Simulation summary

We ran r2SCAN on TiSi2O6 [Pbca] and found that its volume is 14.1 Å³/atom.
We ran r2SCAN on NbMnNi [No. 38] and found that its volume is 13.6 Å³/atom.
In experiments on Mg3Pt (P63/mmc), the volume is 18.87 Å³/atom (diffraction). We ran r2SCAN on Mg₃Pt [No. 194] and found that its volume is 18.9 Å³/atom.
When FeCu₂ [No. 139] is calculated with r2SCAN, the volume is 11.7 Å³/atom.
We ran r2SCAN on CaAg₄Al₄ [No. 87] and found that its volume is 20.6 Å³/atom.
We ran r2SCAN on Na₂Cr₂PaS₆ [No. 12] and found that its volume is 21.4 Å³/atom.
When Ca₆Au₅Ga [No. 71] is calculated with r2SCAN, the volume is 23.6 Å³/atom.
When CsCuZn₂Cl₆ [No. 15] is calculated with r2SCAN+rVV10, the volume is 29.1 Å³/atom.
We ran r2SCAN on Y5In2Ga [Pbam] and found that its volume is 27.6 Å³/atom.
We ran r2SCAN+rVV10 on Hg₃Tl₄O₂ [No. 12] and found that its volume is 24.9 Å³/atom.
When LiNpZrSe₄ [No. 74] is calculated with r2SCAN+rVV10, the volume is 26.8 Å³/atom.
In experiments on LiPrW2O8 (P-1), the volume is 12.93 Å³/atom (diffraction). We ran r2SCAN on LiPrW2O8 [P-1] and found that its volume is 13.2 Å³/atom.